DFT results

Crystal  Space group  Case  Method  Remark  Result  measured
TaSiC2  P3m1  -1% biaxial strain in the (10-10) plane  SevenNet-l3i5 (machine-learned potential)  -  volume 12 Å³ per atom  -
YGaN2  P3m1  +1.2% biaxial strain in the (0001) plane  PBEsol  -  volume 15 Å³ per atom  -
Cs2Sn2Br3I3  Pmmm  -1.5% biaxial strain in the (001) plane  LDA  -  mean in-plane stress, positive in tension -1.032 GPa  -
GaLuO3  R32  -  PBE  -  volume 12 Å³ per atom  -
AgWO3  Pm-3m  -  LDA  -  volume 11 Å³ per atom  -
Rb2Sn2O3  R-3m  on the lattice of K2Sn2O3  HSE06@PBE  -  calculated band gap 1.6 eV  -
CoCuAl  P3m1  -  EAM (force field)  doubtful: it relaxed to a cell whose proportions differ from the given one's by over 8%; without LO-TO splitting  top optical phonon 262 cm⁻¹  -
ordered Sn0.5Ge0.5O  Cm  -  rev-vdW-DF2  -  hole mass (harmonic mean over directions) 1.093 m_e  -
h-ScN  P63/mmc  -  B3LYP  -  calculated band gap 1.9 eV  ScN (Fm-3m): band gap = 0.9 eV
FeSe  P4/nmm  -1.5% biaxial strain in the (001) plane  rev-vdW-DF2  doubtful  lattice constant a 3.588 Å; lattice constant c 5.549 Å; density 6.267 g/cm³; mean distance to the nearest neighbour 2.297 Å; shortest distance from Se to its first shell of neighbours 2.297 Å; longest distance from Se to its first shell of neighbours 2.297 Å  unstrained FeSe (P4/nmm): density = 6.7 g/cm³ (300 K); unstrained FeSe (anti-B10 (anti-PbO type), tetragonal, P4/nmm): a = 3.77, c = 5.52 Å (FeSex, x between 0.8 and 1.0)
CaTl2Si2  P4mm  -  PBEsol  -  volume 29 Å³ per atom  -
B1 TaC  -  +2.25% biaxial strain in the (110) plane  PBE  -  density of states within about 0.2 eV of the Fermi level 0.320 states/eV per atom; mean Fermi velocity 9.277 10⁵ m/s  -
Sc2GaN3  Immm  on the lattice of Sc2InN3  PET-MAD-S 1.6 (machine-learned potential)  -  bulk modulus 143 GPa  -
PbSb2O6  P-31m  +1.5% biaxial strain in the (11-20) plane  PET-MAD-S 1.6 (machine-learned potential)  -  volume 15 Å³ per atom  unstrained PbSb2O6 (P-31m): volume = 14.54 Å³/atom (diffraction)
4H hexagonal Ag  -  +4.5% shear strain between [0001] and [11-20]  PBE  doubtful: the differences between the cells may be largely numerical noise or rounding  density of states within about 0.2 eV of the Fermi level 0.280 states/eV per atom  -
TaSbO5  I4mm  at 9 GPa  HSE06@PBE  -  calculated band gap 3.9 eV  -